First-principles data

Within DFT (PBEsol), MgZrNi2 (space group Fm-3m) is found to have an electron-phonon coupling constant λ of 0.406 and an electron mean free path (EMFP) at 300 K of 5.320 nm.

Within MACE-MPA-0 (machine-learned potential), CuInSiO4 (space group Imma) is found to have an E_form of -1.8 eV per atom.

Nb3Pb (space group Cmcm) was studied in DFT (PBEsol), where its cell volume per atom equals 19 Å^3/atom. When Nb3Pb (Pm-3n) is measured, the volume is 18.96 Å³/atom (diffraction).

SnPbGe3Si3 (space group Pm) ((001) biaxial strain, ε = +1%) was studied in PET-OMAD-S (machine-learned potential), where its wavenumber of the lowest-lying optical phonon at the Brillouin zone centre (negative if imaginary) equals 41.11 cm⁻¹.

Ti5Ta (space group Cmmm) was studied in optB88-vdW, where its density of states N(E) averaged over approximately E_F ± 0.2 eV equals 2.072 states/eV per atom.

Within PET-OMat-S (machine-learned potential), VNi2Al3 (space group P4/mmm) is found to have an E_form of -0.5 eV per atom.

Within DFT-LDA, Sc3Pd2Mg (space group P4/mmm) is found to have a density of states N(E) averaged over approximately E_F ± 0.2 eV of 0.788 states/eV per atom.

CsSiH2 (space group C2) was studied in HSE06 hybrid DFT, where its calculated E_g equals 3.0 eV.

Ti4CuAg (space group P4/mmm) (using the Ti4AuAg cell parameters) was studied in PBEsol+DMFT, where its largest paramagnetic-state d-shell local moment at long times equals 0.120 μB, its maximum instantaneous local moment of a d shell equals 1.691 μB and its m*/m_band equals 1.169.

Within DFT (PBEsol), Rb2AuBr (space group R-3m) is found to have a calculated minimum direct energy gap of 3.028 eV.

Mg2Ge3 (space group Pnnm) was studied in PET-OMat-S (machine-learned potential), where its E_form equals 0.0 eV per atom.

HfW2O8 (space group P-3m1) was studied in rVV10 (remark: doubtful: it relaxed to a cell whose proportions differ from the given one's by over 8%), where its E_form equals -2.7 eV per atom.

LiTaRuGe (space group F-43m) was studied in PBEsol+DMFT, where its largest paramagnetic-state d-shell local moment at long times equals 0.000 μB and its maximum instantaneous local moment of a d shell equals 1.463 μB.

Li4Sr3SnGeN6 (space group Cm) was studied in DFT (PBEsol) (remark: doubtful), where its hole conductivity effective mass (directional harmonic mean) equals 1.357 mₑ.

Cs3NaMo2O8 (space group P-3m1) was studied in DFT (PBEsol), where its m_e* equals 3.55 mₑ.

BaMgAu2V2O8 (space group P-3) (on the lattice of BaMgAg2V2O8) was studied in HSE06 hybrid DFT, where its calculated minimum direct energy gap equals 3.697 eV.